First-principles data

fcc cobalt metal, -1.2% isotropic strain within the (001) plane / EAM (force field) / volume: 11 Å³ per atom [experiment: unstrained Co (Fm-3m): volume 11.13 Å³/atom (diffraction)]
GeHfO3 (Amm2), 3 GPa / PBE / volume: 14 Å³ per atom